First-principles data

Compound	Symmetry	Case	Method	Result	measured
Mg$_{2}$ZnTe$_{3}$	No. 9	Br interstitial (Br$_{i}$)	r2SCAN+rVV10	binding energy of one added Br atom -0.93 eV; volume that one added Br atom takes up 28.0 Å³; change of the cell's net moment with one Br atom added 1 μB	-
Ni$_{2}$N	No. 58	(101) face	r2SCAN	surface energy 0.7 J/m²	-
Ni$_{5}$Si	No. 65	-	r2SCAN, from the Fermi surface	mean plasma frequency 4.65 eV	-
RhSbAs	No. 14	-	r2SCAN	bulk modulus 131 GPa	-
Co$_{2}$P$_{2}$O$_{7}$	No. 14	-	r2SCAN+U+rVV10	calculated band gap 3.7 eV	-
SrAl$_{2}$Si$_{2}$O$_{8}$	No. 165	-	r2SCAN	bulk modulus 96 GPa	SrAl2Si2O8 (monoclinic feldspar, C2/c): bulk modulus = 84 GPa (single crystal, single-crystal XRD in diamond-anvil cell)
Ra$_{4}$CoO$_{6}$	No. 167	(12$\bar{3}$2) face, NSP calculation	r2SCAN+rVV10	work function 2.5 eV	-
Ag$_{2}$NiAlF$_{7}$	No. 74	-	r2SCAN+U	shear modulus 30 GPa; Young's modulus 81 GPa	-
monoclinic Co$_{4}$Al$_{13}$	No. 12	(010) face, NSP calculation	r2SCAN	surface energy 1.4 J/m²	-
CuCdAlS$_{3}$	No. 20	-	r2SCAN+rVV10	density 4.09 g/cm³; energy above competing phases 19 meV/atom; cohesive energy 3.96 eV/atom	-
perfluoropentacene (C$_{22}$F$_{14}$)	No. 14	-	r2SCAN+rVV10	bulk modulus 19 GPa	-
SrAl$_{2}$O$_{4}$	No. 14	-	r2SCAN	formation energy -3.3 eV per atom	SrAl2O4 (SOL-A): formation enthalpy = -559.4 kcal/mol (298 K)
CuAsO$_{4}$	No. 15	-	r2SCAN	net magnetic moment 0.0 μB per atom	-
Sr$_{7}$MnSn$_{8}$F$_{48}$	No. 225	-	r2SCAN0	density 3.26 g/cm³; energy above competing phases 16 meV/atom	-
Zn5SeS4	I-4m2	-	G0W0 with spin-orbit coupling	calculated band gap 3.4 eV	-
Cs$_{3}$InAs$_{2}$	No. 72	-	r2SCAN+rVV10	net magnetic moment 0.0 μB per atom	-
B1 ZnO	-	F interstitial (F$_{i}$)	r2SCAN, against HSE06's band edges	defect's donor level, below the conduction-band bottom 0.56 eV; defect's deepest level, from the nearer band edge 0.56 eV; defect's acceptor level, above the valence-band top 2.17 eV	-
alpha-RuP$_{4}$	-	-	r2SCAN+rVV10	net magnetic moment 0.0 μB per atom	-
TmPd5Si	P4/mmm	-	r2SCAN	formation energy -0.9 eV per atom	-
Y4Te2Se	R-3m	-	r2SCAN	density 5.64 g/cm³; energy above competing phases 62 meV/atom; cohesive energy 4.79 eV/atom; states at Fermi level 0.67 per eV per atom	-
Ta$_{2}$O$_{5}$	No. 59	(110) face	r2SCAN	ionization potential 6.8 eV	-
ZnAlPSe	R3m	-	r2SCAN	calculated band gap 2.5 eV	-
La$_{2}$GaN	No. 63	(110) face	r2SCAN	surface energy 0.8 J/m²	-
Gd$_{3}$YO$_{6}$	No. 148	-	r2SCAN	largest atomic moment 6.84 μB; magnetisation 0.00 T; lead of parallel spins over the best other order -4 meV per magnetic atom	-